Calculated properties

With Boltzmann equation in r2SCAN+rVV10, we obtain for BaP₄Te₂ (space group Pnma) a share of the lattice thermal conductivity that is tunnelling between modes at 300 K by the Boltzmann equation in r2SCAN of 6.73 %, a ratio of the best direction's lattice thermal conductivity to the worst's at 300 K by the Boltzmann equation in r2SCAN of 5.31, a lattice thermal conductivity in its worst direction at 300 K by the Boltzmann equation in r2SCAN of 0.92 W/(m K), a mean width of the phonons, as a share of their frequency, at 300 K by the Boltzmann equation in r2SCAN of 0.96 % and a mean lattice thermal conductivity at 300 K by the Boltzmann equation in r2SCAN of 2.24 W/(m K).
Calculations on Y₃AlSe₆ (yttrium aluminum selenide) (space group Cmc2₁) with Boltzmann equation in r2SCAN+rVV10 yield a share of the lattice thermal conductivity that is tunnelling between modes at 300 K by the Boltzmann equation in r2SCAN of 8.70 %, a ratio of the best direction's lattice thermal conductivity to the worst's at 300 K by the Boltzmann equation in r2SCAN of 1.38, a lattice thermal conductivity in its worst direction at 300 K by the Boltzmann equation in r2SCAN of 2.00 W/(m K), a mean width of the phonons, as a share of their frequency, at 300 K by the Boltzmann equation in r2SCAN of 1.32 % and a mean lattice thermal conductivity in r2SCAN with dispersion forces at 300 K of 2.48 W/(m K).
Calculations on Ba2YGaTe5 (space group Cmc21) with Boltzmann equation in r2SCAN yield a share of the lattice thermal conductivity that is tunnelling between modes at 300 K by the Boltzmann equation in r2SCAN of 8.65 %, a ratio of the best direction's lattice thermal conductivity to the worst's at 300 K by the Boltzmann equation in r2SCAN of 4.38, a lattice thermal conductivity in its worst direction at 300 K by the Boltzmann equation in r2SCAN of 0.51 W/(m K), a mean width of the phonons, as a share of their frequency, in r2SCAN at 300 K of 1.8 % and a mean lattice thermal conductivity at 300 K by the Boltzmann equation in r2SCAN of 1.17 W/(m K).
With Boltzmann equation in r2SCAN+rVV10, we obtain for beta-GaSe (space group P63/mmc) a share of the lattice thermal conductivity that is tunnelling between modes at 300 K by the Boltzmann equation in r2SCAN of 0.21 %, a ratio of the best direction's lattice thermal conductivity to the worst's at 300 K by the Boltzmann equation in r2SCAN of 15.09, a lattice thermal conductivity in its worst direction at 300 K by the Boltzmann equation in r2SCAN of 1.76 W/(m K), a mean width of the phonons, as a share of their frequency, at 300 K by the Boltzmann equation in r2SCAN of 0.71 % and a mean lattice thermal conductivity at 300 K by the Boltzmann equation in r2SCAN of 18.29 W/(m K). Experimentally, GaSe (P-6m2) has a thermal conductivity of 2 W/(m K) (single crystal, along c, 300 K, read from curves of Guseinov & Rasulov 1966).
Calculations on SrZn₂O₃ (strontium zinc oxide) (space group Immm) with Boltzmann equation in r2SCAN yield a share of the lattice thermal conductivity that is tunnelling between modes at 300 K by the Boltzmann equation in r2SCAN of 9.79 %, a ratio of the lattice thermal conductivity in r2SCAN at 300 K in the best direction to that in the worst of 1.21, a lattice thermal conductivity in r2SCAN at 300 K in the worst direction of 4.09 W/(m K), a mean width of the phonons, as a share of their frequency, in r2SCAN at 300 K of 5.0 % and a mean lattice thermal conductivity at 300 K by the Boltzmann equation in r2SCAN of 4.52 W/(m K).
With Boltzmann equation in r2SCAN, we obtain for CsMgScS₃ (cesium magnesium scandium sulfide) (space group Cmcm) a share of the lattice thermal conductivity that is tunnelling between modes at 300 K by the Boltzmann equation in r2SCAN of 7.00 %, a ratio of the best direction's lattice thermal conductivity to the worst's at 300 K by the Boltzmann equation in r2SCAN of 3.53, a lattice thermal conductivity in its worst direction at 300 K by the Boltzmann equation in r2SCAN of 0.91 W/(m K), a mean width of the phonons, as a share of their frequency, at 300 K by the Boltzmann equation in r2SCAN of 2.50 %, a mean lattice thermal conductivity at 300 K by the Boltzmann equation in r2SCAN of 2.23 W/(m K) and a mean lattice thermal conductivity in r2SCAN at 300 K in grains of 20 nm of 1.4 W/(m K).
With Boltzmann equation in r2SCAN, we obtain for Y₂SiTe (space group R-3m) a share of the lattice thermal conductivity that is tunnelling between modes at 300 K by the Boltzmann equation in r2SCAN of 0.46 % and a mean width of the phonons, as a share of their frequency, at 300 K by the Boltzmann equation in r2SCAN of 0.51 %.
Calculations on Mg2TeSe (space group R3m) with Boltzmann equation in r2SCAN yield a share of the lattice thermal conductivity that is tunnelling between modes at 300 K by the Boltzmann equation in r2SCAN of 0.46 %, a ratio of the best direction's lattice thermal conductivity to the worst's at 300 K by the Boltzmann equation in r2SCAN of 1.25, a lattice thermal conductivity in its worst direction at 300 K by the Boltzmann equation in r2SCAN of 11.33 W/(m K), a mean width of the phonons, as a share of their frequency, at 300 K by the Boltzmann equation in r2SCAN of 0.82 % and a mean lattice thermal conductivity in r2SCAN at 300 K of 13.2 W/(m K).
Calculations on Ag₆SiO₄(SO₄) (space group I4₁/amd) with Boltzmann equation in r2SCAN yield a share of the lattice thermal conductivity that is tunnelling between modes at 300 K by the Boltzmann equation in r2SCAN of 29.66 % and a mean width of the phonons, as a share of their frequency, in r2SCAN at 300 K of 5.5 %.
Calculations on MgSiO₃ post-perovskite (space group Cmcm) with Boltzmann equation in r2SCAN yield a share of the lattice thermal conductivity that is tunnelling between modes at 300 K by the Boltzmann equation in r2SCAN of 4.05 %, a ratio of the best direction's lattice thermal conductivity to the worst's at 300 K by the Boltzmann equation in r2SCAN of 2.56, a lattice thermal conductivity in its worst direction at 300 K by the Boltzmann equation in r2SCAN of 9.96 W/(m K), a mean width of the phonons, as a share of their frequency, at 300 K by the Boltzmann equation in r2SCAN of 1.72 % and a mean lattice thermal conductivity in r2SCAN at 300 K of 17.1 W/(m K). As measured, MgSiO3 (enstatite, Pbca) has a thermal conductivity of 4.34 W/(m K) (293 K).
With Boltzmann equation in r2SCAN, we obtain for Zn3TeS2 (space group Cc) a share of the lattice thermal conductivity that is tunnelling between modes at 300 K by the Boltzmann equation in r2SCAN of 1.25 %, a ratio of the lattice thermal conductivity in r2SCAN at 300 K in the best direction to that in the worst of 1.2, a lattice thermal conductivity in r2SCAN at 300 K in the worst direction of 12.53 W/(m K), a mean width of the phonons, as a share of their frequency, in r2SCAN at 300 K of 1.7 % and a mean lattice thermal conductivity at 300 K by the Boltzmann equation in r2SCAN of 13.65 W/(m K).
With Boltzmann equation in r2SCAN+rVV10, we obtain for PbPo (space group Fm-3m) a share of the lattice thermal conductivity that is tunnelling between modes at 300 K by the Boltzmann equation in r2SCAN of 6.00 %, a ratio of the best direction's lattice thermal conductivity to the worst's at 300 K by the Boltzmann equation in r2SCAN of 1.00, a lattice thermal conductivity in its worst direction at 300 K by the Boltzmann equation in r2SCAN of 1.77 W/(m K), a mean width of the phonons, as a share of their frequency, at 300 K by the Boltzmann equation in r2SCAN of 6.50 % and a mean lattice thermal conductivity in r2SCAN with dispersion forces at 300 K of 1.8 W/(m K).
Calculations on Al₂Si₄O₁₀(O₂) (space group P-1) with Boltzmann equation in r2SCAN+rVV10 yield a share of the lattice thermal conductivity that is tunnelling between modes at 300 K by the Boltzmann equation in r2SCAN of 2.28 %, a ratio of the best direction's lattice thermal conductivity to the worst's at 300 K by the Boltzmann equation in r2SCAN of 12.60, a lattice thermal conductivity in its worst direction at 300 K by the Boltzmann equation in r2SCAN of 2.45 W/(m K), a mean width of the phonons, as a share of their frequency, at 300 K by the Boltzmann equation in r2SCAN of 0.99 %, a mean lattice thermal conductivity at 300 K by the Boltzmann equation in r2SCAN of 19.83 W/(m K) and a mean lattice thermal conductivity in r2SCAN with dispersion forces at 300 K in grains of 20 nm of 7.76 W/(m K).
Calculations on kesterite Ag2ZnGeS4 (space group I-4) with Boltzmann equation in r2SCAN+rVV10 yield a share of the lattice thermal conductivity that is tunnelling between modes at 300 K by the Boltzmann equation in r2SCAN of 18.88 %, a ratio of the best direction's lattice thermal conductivity to the worst's at 300 K by the Boltzmann equation in r2SCAN of 1.28, a lattice thermal conductivity in its worst direction at 300 K by the Boltzmann equation in r2SCAN of 0.58 W/(m K), a mean width of the phonons, as a share of their frequency, at 300 K by the Boltzmann equation in r2SCAN of 4.32 % and a mean lattice thermal conductivity at 300 K by the Boltzmann equation in r2SCAN of 0.69 W/(m K).
With Boltzmann equation in r2SCAN, we obtain for half-Heusler LiGaSi a share of the lattice thermal conductivity that is tunnelling between modes at 300 K by the Boltzmann equation in r2SCAN of 1.38 %, a ratio of the best direction's lattice thermal conductivity to the worst's at 300 K by the Boltzmann equation in r2SCAN of 1.00, a lattice thermal conductivity in its worst direction at 300 K by the Boltzmann equation in r2SCAN of 11.38 W/(m K), a mean width of the phonons, as a share of their frequency, at 300 K by the Boltzmann equation in r2SCAN of 1.39 % and a mean lattice thermal conductivity at 300 K by the Boltzmann equation in r2SCAN of 11.38 W/(m K).
With Boltzmann equation in r2SCAN+rVV10, we obtain for Cs₂Sn₂O₃ (cesium tin oxide) (space group Pnma) a share of the lattice thermal conductivity that is tunnelling between modes at 300 K by the Boltzmann equation in r2SCAN of 12.88 % and a mean width of the phonons, as a share of their frequency, at 300 K by the Boltzmann equation in r2SCAN of 4.02 %.
With Boltzmann equation in r2SCAN, we obtain for BaW₂O₄(AsO₄)₂ (space group P2₁/c) a share of the lattice thermal conductivity that is tunnelling between modes at 300 K by the Boltzmann equation in r2SCAN of 12.31 %, a ratio of the best direction's lattice thermal conductivity to the worst's at 300 K by the Boltzmann equation in r2SCAN of 2.11, a lattice thermal conductivity in its worst direction at 300 K by the Boltzmann equation in r2SCAN of 1.59 W/(m K), a mean width of the phonons, as a share of their frequency, at 300 K by the Boltzmann equation in r2SCAN of 1.98 % and a mean lattice thermal conductivity in r2SCAN at 300 K of 2.27 W/(m K).
With Boltzmann equation in r2SCAN, we obtain for SrSmAlO₄ (strontium samarium aluminum oxide) (space group I4mm) a share of the lattice thermal conductivity that is tunnelling between modes at 300 K by the Boltzmann equation in r2SCAN of 5.94 %, a ratio of the best direction's lattice thermal conductivity to the worst's at 300 K by the Boltzmann equation in r2SCAN of 1.28, a lattice thermal conductivity in r2SCAN at 300 K in the worst direction of 6.03 W/(m K), a mean width of the phonons, as a share of their frequency, at 300 K by the Boltzmann equation in r2SCAN of 3.32 % and a mean lattice thermal conductivity at 300 K by the Boltzmann equation in r2SCAN of 7.14 W/(m K).
With Boltzmann equation in r2SCAN, we obtain for ErYAl2O6 (space group Pmc21) a share of the lattice thermal conductivity that is tunnelling between modes at 300 K by the Boltzmann equation in r2SCAN of 6.41 %, a ratio of the lattice thermal conductivity in r2SCAN at 300 K in the best direction to that in the worst of 1.17, a lattice thermal conductivity in r2SCAN at 300 K in the worst direction of 8.46 W/(m K), a mean width of the phonons, as a share of their frequency, in r2SCAN at 300 K of 1.5 % and a mean lattice thermal conductivity at 300 K by the Boltzmann equation in r2SCAN of 9.26 W/(m K).
Calculations on Zr₃SnO₈ (zirconium tin oxide) (space group P-43m) with Boltzmann equation in r2SCAN yield a share of the lattice thermal conductivity that is tunnelling between modes at 300 K by the Boltzmann equation in r2SCAN of 16.07 %, a ratio of the best direction's lattice thermal conductivity to the worst's at 300 K by the Boltzmann equation in r2SCAN of 1.00, a lattice thermal conductivity in its worst direction at 300 K by the Boltzmann equation in r2SCAN of 4.17 W/(m K), a mean width of the phonons, as a share of their frequency, in r2SCAN at 300 K of 3.5 % and a mean lattice thermal conductivity in r2SCAN at 300 K of 4.17 W/(m K).
Calculations on YTa₃N₆ (yttrium tantalum nitride) (space group P2₁/m) with Boltzmann equation in r2SCAN yield a share of the lattice thermal conductivity that is tunnelling between modes at 300 K by the Boltzmann equation in r2SCAN of 28.20 %, a ratio of the best direction's lattice thermal conductivity to the worst's at 300 K by the Boltzmann equation in r2SCAN of 3.11, a lattice thermal conductivity in its worst direction at 300 K by the Boltzmann equation in r2SCAN of 1.54 W/(m K), a mean width of the phonons, as a share of their frequency, at 300 K by the Boltzmann equation in r2SCAN of 5.37 % and a mean lattice thermal conductivity in r2SCAN at 300 K of 2.71 W/(m K).
With Boltzmann equation in r2SCAN, we obtain for AgGaGeS₄ (space group I-4) a share of the lattice thermal conductivity that is tunnelling between modes at 300 K by the Boltzmann equation in r2SCAN of 3.26 %, a ratio of the best direction's lattice thermal conductivity to the worst's at 300 K by the Boltzmann equation in r2SCAN of 1.10, a lattice thermal conductivity in its worst direction at 300 K by the Boltzmann equation in r2SCAN of 2.53 W/(m K), a mean width of the phonons, as a share of their frequency, at 300 K by the Boltzmann equation in r2SCAN of 2.00 % and a mean lattice thermal conductivity at 300 K by the Boltzmann equation in r2SCAN of 2.62 W/(m K). Measurements on AgGaGeS4 (Fdd2) find a thermal conductivity of 0.399 W/(m K) (single crystal, 298 K).
With Boltzmann equation in r2SCAN, we obtain for B₆P (space group R-3m) a share of the lattice thermal conductivity that is tunnelling between modes at 300 K by the Boltzmann equation in r2SCAN of 0.12 %, a ratio of the best direction's lattice thermal conductivity to the worst's at 300 K by the Boltzmann equation in r2SCAN of 1.11, a lattice thermal conductivity in its worst direction at 300 K by the Boltzmann equation in r2SCAN of 188.66 W/(m K), a mean width of the phonons, as a share of their frequency, at 300 K by the Boltzmann equation in r2SCAN of 0.14 % and a mean lattice thermal conductivity in r2SCAN at 300 K of 202.42 W/(m K). When it is measured, the thermal conductivity is 0.38 W/(cm K) (rhombohedral).
Calculations on AgIn₃P₂Te₂ (space group P-4m2) with Boltzmann equation in r2SCAN+rVV10 yield a share of the lattice thermal conductivity that is tunnelling between modes at 300 K by the Boltzmann equation in r2SCAN of 3.93 %, a ratio of the best direction's lattice thermal conductivity to the worst's at 300 K by the Boltzmann equation in r2SCAN of 2.48, a lattice thermal conductivity in its worst direction at 300 K by the Boltzmann equation in r2SCAN of 0.99 W/(m K), a mean width of the phonons, as a share of their frequency, at 300 K by the Boltzmann equation in r2SCAN of 3.48 % and a mean lattice thermal conductivity at 300 K by the Boltzmann equation in r2SCAN of 1.97 W/(m K).